DFT results

Q: What does HSE give for LuInS₂ (#166)?
A: The calculated band gap is 1.2 eV.

Q: What does r²SCAN give for WPO₄ (#38)?
A: The magnetic moment per atom is 0.0 μB/atom.

Task: estimate the GGA-PBE result for ScZrCo₂Ga₂ (#31).
Answer: magnetic moment per atom 0.0 μB/atom

Q: What does r2SCAN+rVV10 give for VCl2 (Fd-3m)?
A: The highest magnetic moment on any atom is 2.42 Bohr magnetons, the μ_0M_s is 0.00 T and the energy of the lowest non-ferromagnetic order relative to the ferromagnetic state is -59 meV per magnetic atom.

Task: estimate the r²SCAN result for K₂ZnFeO₄ (#82).
Answer: calculated min. direct gap 1.29 eV

Task: estimate the r²SCAN result for U₃GeN₄ (#123).
Answer: ΔH_f -1.4 eV per atom

Task: estimate the r²SCAN result for Na₂FeIO₆ (#146).
Answer: ΔH_f -1.3 eV per atom

Q: What does r²SCAN give for RbAlTi₃O₈ (#38)?
A: The magnetic moment per atom is 0.0 μB/atom.

Q: What does GGA-PBE give for K₂PtAs₂ (#63)?
A: The crystallographic density D_x is 4.82 g/cm3, the ΔE vs. competing phases is -99 meV/atom and the cohesive energy E_c is 3.15 eV per atom.

Task: estimate the r²SCAN result for Ti₃Ta₂Ge₃ (#193).
Answer: magnetic moment per atom 0.0 μB/atom

Q: What does HSE give for La2YCl9 (P63)?
A: The calculated min. direct gap is 6.25 eV, the crystallographic density D_x is 2.92 g/cm3 and the ΔE vs. competing phases is 64 meV/atom.

Q: What does r2SCAN+U give for KMnOF₃ (#47)?
A: The crystallographic density D_x is 3.37 g/cm3 and the ΔE vs. competing phases is 192 meV/atom.

Task: estimate the GGA-PBE result for MnTa₂O₆ (#162).
Answer: ΔH_f -2.5 eV per atom

Q: What does HSE give for Ca₂TiGeO₆ (#146)?
A: The V/N is 12 Å³ per atom.

Task: estimate the HSEsol result for K2Hg6S7 (P-421m).
Answer: calculated min. direct gap 1.42 eV and crystallographic density D_x 6.48 g/cm3
Experiment gives it a band gap of 1.51 eV and a density of 6.43 g/cm³ (X-ray density).

Q: What does r2SCAN+U give for MgFeF₆ (#2)?
A: The highest magnetic moment on any atom is 3.32 Bohr magnetons and the μ_0M_s is 0.00 T.

Q: What does r²SCAN give for Si4As2S11 (Cm)?
A: The crystallographic density D_x is 1.88 g/cm3, the ΔE vs. competing phases is 47 meV/atom and the cohesive energy E_c is 3.89 eV per atom.

Task: estimate the r2SCAN+D4 result for ZnPS₃ (#12).
Answer: crystallographic density D_x 3.22 g/cm3 and ΔE vs. competing phases 0 meV/atom
Measurements on ZnPS3 (C2/m) find a density of 3.18 g/cm³ (monoclinic).

Q: What does r²SCAN give for gamma-Be₂(BO₃)F?
A: The calculated min. direct gap is 6.99 eV.

Q: What does r2SCAN+rVV10 give for Pb2HgCl6 (P-62m)?
A: The magnetic moment per atom is 0.0 μB/atom.

Q: What does GGA-PBE give for NbMnP (#62) (nonmagnetic calculation)?
A: The crystallographic density D_x is 7.58 g/cm3, the cohesive energy E_c is 5.62 eV per atom and the N(E_F) is 1.05 per eV per atom.

Q: What does r²SCAN give for rock-salt TiC?
A: The V/N is 10 Å³ per atom.
As measured, it has a volume of 10.13 Å³/atom (diffraction).

Task: estimate the the filling of voids (a learned potential's choice of filling) result for CrTiF₆ (#139).
Answer: incorporated K content x (atoms/f.u.) 1

Task: estimate the r²SCAN result for Ag₅Mg₂F₇ (#65).
Answer: magnetic moment per atom 0.0 μB/atom